First-principles data

According to DFT-HSE06, MgWSiN4 in R-3 has a calculated smallest direct band-gap energy E_g,dir of 2.85 eV.

According to DFT-HSE06, CuTeSeI in P2₁/c, No. 14 has a calculated smallest direct band-gap energy E_g,dir of 1.86 eV.

According to DFT-r2SCAN, ScHf₂Ir₂PtSb₃ in P3m1, No. 156 has a calculated smallest direct band-gap energy E_g,dir of 1.18 eV.

At the DFT-HSE06 level, N-Nb2O5 in C2/m shows a calculated smallest direct band-gap energy E_g,dir of 3.61 eV, a calculated band gap including spin-orbit coupling of 3.19 eV, a volumetric mass density of 4.51 g/cm³ and a decomposition energy ΔE_d (compound minus competing phases) of -76 meV per atom. In the lab, Nb2O5 (orthorhombic T-phase, Pbam) shows a band gap of 3.42 eV (powder, UV-vis spectroscopy). In the lab, Nb2O5 (phase not stated) shows a band gap of 3.4 eV (approximate) and a density of 4.47 g/cm³ (theoretical (fully dense)).

According to r2SCAN0, Rb₄Re₂O₉ in C2, No. 5 (without spin polarization) has a calculated smallest direct band-gap energy E_g,dir of 5.11 eV and a volumetric mass density of 5.16 g/cm³.

According to DFT-HSE06, Bi₂SnS₄ in P6₃mc, No. 186 has a calculated smallest direct band-gap energy E_g,dir of 1.12 eV.

At the DFT-HSE06 level, alpha-magnesium nitride shows a calculated smallest direct band-gap energy E_g,dir of 2.78 eV, a volumetric mass density of 2.75 g/cm³ and a decomposition energy ΔE_d (compound minus competing phases) of -331 meV per atom. As measured, it has a band gap of 2.8 eV and a density of 2.71 g/cm³ (cubic, 298 K).

According to DFT-HSE06, KTlRe₂O₈ in P1, No. 1 has a calculated smallest direct band-gap energy E_g,dir of 4.60 eV.

According to DFT-HSE06, Tl₄(TeO₃)₃ in R3, No. 146 has a calculated smallest direct band-gap energy E_g,dir of 3.52 eV, a calculated band gap including spin-orbit coupling of 3.33 eV, a volumetric mass density of 6.59 g/cm³ and a decomposition energy ΔE_d (compound minus competing phases) of 40 meV per atom.

According to DFT-HSE06, ZnGa₄ON₄ in Imm2, No. 44 has a calculated smallest direct band-gap energy E_g,dir of 1.78 eV, a calculated band gap including spin-orbit coupling of 1.71 eV, a volumetric mass density of 5.98 g/cm³ and a decomposition energy ΔE_d (compound minus competing phases) of 58 meV per atom.

According to r2SCAN0, NaHoF4 in P-1 (remark: 4f levels left out) has a calculated smallest direct band-gap energy E_g,dir of 10.49 eV.

At the r2SCANh level, Zn3Si2P4Te in C2 shows a calculated smallest direct band-gap energy E_g,dir of 1.97 eV, a calculated band gap including spin-orbit coupling of 1.73 eV, a volumetric mass density of 4.10 g/cm³ and a decomposition energy ΔE_d (compound minus competing phases) of 66 meV per atom.

According to r2SCAN+rVV10, Zr2TiS3Cl3 in P21/m has a calculated smallest direct band-gap energy E_g,dir of 0.22 eV.

According to DFT-HSE06, tetragonal silicon disulfide has a calculated smallest direct band-gap energy E_g,dir of 4.42 eV, a volumetric mass density of 2.26 g/cm³ and a decomposition energy ΔE_d (compound minus competing phases) of 55 meV per atom. Experiment gives SiS2 (orthorhombic, Ibam) a density of 2.02 g/cm³.

According to DFT-HSE06, ZnTiN₂ (zinc titanium nitride) in I4̄2d, No. 122 has a calculated smallest direct band-gap energy E_g,dir of 3.70 eV.

According to DFT-HSE06, K3Cu3P2 in R-3m has a calculated smallest direct band-gap energy E_g,dir of 2.09 eV.